crystal & space group & case & theory & result & expt. \\
\hline
tetragonal magnesium chloride MgCl2 & P4_2/mnm & - & HSE06@PBE & theoretical band gap 5.96 eV & MgCl2 (R-3m): band gap 7.5 eV (estimated from Cl K X-ray emission and absorption spectra) \\
BiInSb2Te6 & - & atomically thin sheet, -1.2% in-plane biaxial strain & GGA-PBEsol & energy relative to the unstrained cell 2.481 meV/atom; mean in-plane stress, positive in tension -0.927 N/m & - \\
monoclinic Mo-Pt-Ag-Al compound Mo12Pt2AgAl & P2/m & biaxially strained by -3% in the (010) plane & SCAN & density of states within about 0.4 eV of the Fermi level 0.714 states/eV per atom; energy relative to the unstrained cell 48.58 meV/atom; mean in-plane stress, positive in tension -18.64 GPa & - \\
spinel CuCo2S4 & - & - & PET-OMat-S (machine-learned potential) & volume 15.2 Å³ per atom & volume 15.14 Å³/atom (diffraction) \\